First-principles data

Calculations on MgNbNi<sub>2</sub> (Fm-3m, cubic) with r2SCAN meta-GGA yield a theoretical density of 7.021 g/cm³, a mean nearest-neighbor separation of 2.622 Å, a cell parameter a of 6.055 Å and a mean distance between the nickel site and the 8 closest atoms of 2.622 Å.
Calculations on Mn<sub>2</sub>NiMoO<sub>6</sub> (R3, rhombohedral) (pressure: 4 GPa) with HSE06 hybrid DFT (remark: doubtful) yield a magnetic moment of 0.80 μB/atom.
With HSE06 hybrid DFT, we obtain for ScHf<sub>3</sub>C<sub>2</sub>Te<sub>2</sub> (P3m1, trigonal) a D(E) averaged from about 0.4 eV below to about 0.4 eV above E<sub>F</sub> of 0.247 states/eV per atom.
With mBJ, we obtain for Li<sub>8</sub>TiSnO<sub>8</sub> (Amm2, orthorhombic) an effective mass of electrons of 1.00 m0.
With HSE06 hybrid DFT, we obtain for Sn<sub>2</sub>BiAsSe<sub>2</sub>S<sub>3</sub> (Cm, monoclinic) a calculated band gap E<sub>g</sub> of 0.00 eV.
Calculations on Cu<sub>4</sub>Al<sub>2</sub>InBS<sub>8</sub> (C2, monoclinic) (+1% isotropic strain within the (001) plane) with DD-r2SCANH yield a calculated band gap E<sub>g</sub> of 2.69 eV.
With r2SCAN meta-GGA, we obtain for Sr2Zn3GaSn4 (P-4m2) (remark: doubtful) a D(E) averaged from about 0.2 eV below to about 0.2 eV above E<sub>F</sub> of 0.217 states/eV per atom.
With PET-OMAD-S+D3(BJ) (machine-learned potential), we obtain for ordered GaSe<sub>0.5</sub>S<sub>0.5</sub> (P-6m2, hexagonal) (remark: without LO-TO splitting) a highest-frequency Γ mode without LO–TO splitting of 348 cm⁻¹. Experiment gives GaSe0.5S0.5 (alloy, layered hexagonal, P63/mmc) a highest zone-centre phonon of 340 cm⁻¹ (Raman spectroscopy).
Calculations on C18H10Cl2N2O4 (P21/c) with optB86b-vdW (remark: doubtful: it includes the strain energy of another functional's geometry) yield an E<sub>f</sub> of -0.20 eV per atom.
With MN15, we obtain for wurtzite gallium monoarsenide (P6<sub>3</sub>mc, hexagonal) (-1.5% isotropic strain within the (11-20) plane) a calculated band gap E<sub>g</sub> of 2.68 eV. In the lab, unstrained GaAs (ZnS type, F-43m) shows a band gap of 1.35 eV (298 K).
With MACE-MPA-0 (machine-learned potential), we obtain for Ta<sub>3</sub>CoNi<sub>2</sub>Si<sub>3</sub> (P3m1, trigonal) an atomic volume of 15.1 Å^3/atom.
With DFT (PBEsol), we obtain for SrMgCoGa<sub>2</sub> (P4/mmm, tetragonal) (ferromagnetic (100) sheets with alternating magnetization) a c of 4.602 Å, a theoretical density of 5.103 g/cm³ and a mean nearest-neighbor separation of 2.508 Å.